First-principles data

crystal & symmetry & case & method & remark & result & observed \\
\hline
monoclinic Ir2 Mg1 Sn2 & P2/c & - & hybrid DFT (HSE06) & - & DOS near E$_F$ (about ±0.4 eV) 0.323 states/eV per atom & - \\
(11$\bar{2}$0) rhombohedral C2 Te1 Y4 surface & R$\bar{3}$m & 9.2 Å thick film & vdW-DF3-opt1 & - & WF 3.40 eV & - \\
cubic Ga1 Mn1 Ni1 Rh1 & F$\bar{4}$3m & - & DFT (PBEsol) & - & ΔE$_f$ -0.35 eV/atom & - \\
Zr2Nb & P4/nmm & (001) surface, 11.3 Å film & r2SCAN+SOC & - & WF 3.24 eV & - \\
orthorhombic Ag1 Hg1 I1 S1 & Pmma & $\mathrm{Se_{I}}$ center (6-fold site), 1 out of 8 & MS0 & - & cell spin magnetic moment 0.998 μB; highest spin moment of any atom 0.316 μB & - \\
hexagonal Ba1 Ga2 Pd3 & P6/mmm & $\mathrm{Si_{Ga}}$ center, 1 out of 12 & vdW-DF2 & doubtful: it includes the strain energy of another functional's geometry & ΔE$_{sub}$ 0.35 eV & - \\
tetragonal Ag1 Ga1 Zn2 & P4/mmm & - & hybrid DFT (HSE06) & - & calculated band gap E$_g$ 0.00 eV & - \\
cubic indium digermanate & - & $\mathrm{P_{O}}$ center (2-fold site), 1 out of 28 & DFT (PBEsol) & doubtful & cell spin magnetic moment 0.111 μB; highest spin moment of any atom 0.034 μB & - \\
cubic Ag1 Sc1 Zn2 & Fm$\bar{3}$m & $\mathrm{Va_{Ag}}^{0}$ center, 32-atom cell, μ$_i$ = μ$_i$(pure element) & AM05 & doubtful: it includes the strain energy of another functional's geometry & E$_f$ 2.60 eV & - \\
tetragonal La4 Sc1 & I4/mmm & - & rMS-RPBEl & - & DOS near E$_F$ (about ±0.2 eV) 1.474 states/eV per atom & - \\
(100) orthorhombic As1 Ga2 In3 Sb4 surface & Imm2 & 4.4 Å thick film & hybrid DFT (HSE06) & - & electron affinity χ 3.77 eV & - \\
rhombohedral Ag1 Ba4 Li3 Pd4 Zn4 & R3m & - & AM05 & - & calculated band gap E$_g$ 0.00 eV & - \\
hexagonal diamond elemental silicon & P6$_3$/mmc & - & MS-B86bl & - & calculated widest gap in the density of states around E$_F$ 0.749 eV; calculated energy gap between occupied and unoccupied states 0.749 eV & band gap 1.2 eV (4-layer polytype, optical transmission) \\
Ca2Ir3ZnGa4 & P-4m2 & Cd substituting for Ga (site 2 of 3), 1 in 16 & DFT (r2SCAN) & - & a-axis length 4.097 angstrom; lattice parameter c 10.90 angstrom; mean dopant–neighbour distance over the 4 closest atoms 2.681 angstrom; lattice volume change on a per-atom basis 0.714 % & - \\
trigonal Pt1 S1 Se1 & P$\bar{3}$m1 & two-dimensional structure, layer count 4 & rev-vdW-DF2 & - & electron affinity χ 4.47 eV & - \\
CuAlSSe & Cc & - & DFT (r2SCAN) & - & effective mass of electrons 0.20 mₑ & - \\
BaIr2Sn2 & I4/mmm & (101) surface, 4.2 Å film & DFT (r2SCAN) & - & WF 4.23 eV & - \\
rock salt burnt lime & Fm$\bar{3}$m & $\mathrm{Ge_{O}}$ center, 3.7% Ge-doped & DFT (r2SCAN) & - & cell spin magnetic moment 2 μB; highest spin moment of any atom 0.850 μB & - \\
tetragonal O4 V1 W1 & P$\bar{4}$2$_1$m & - & DFT (LDA) & - & DOS near E$_F$ (about ±0.4 eV) 0.415 states/eV per atom & - \\
monoclinic In5 P2 Sb3 & Cm & $\mathrm{Pb_{In}}$ center (site 3 of 5), 1 out of 15 & r2SCAN+rVV10 & - & ΔE$_{sub}$ 1.10 eV & - \\
(10$\bar{1}$0) trigonal Ge7 Nb10 surface & P$\bar{3}$1m & 13.4 Å thick film & r2SCAN+rVV10 & - & WF 4.70 eV & - \\
tetragonal B1 P1 Si2 & I$\bar{4}$2d & - & r2SCAN+D3(BJ) & - & ΔE$_f$ -0.21 eV/atom & - \\
tetragonal Fe1 Ir2 Ni1 Ta2 Zn2 & P$\bar{4}$m2 & $\mathrm{In_{Zn}}$ center, 1 out of 8 & DFT (PBEsol) & - & a-axis length 4.003 angstrom; lattice parameter c 6.942 angstrom; mean dopant–neighbour distance over the 12 closest atoms 2.762 angstrom; lattice volume change on a per-atom basis 1.348 % & - \\
tetragonal Mo1 O6 W1 & P4mm & - & DFT (PBEsol) & - & calculated band gap E$_g$ 0.15 eV & - \\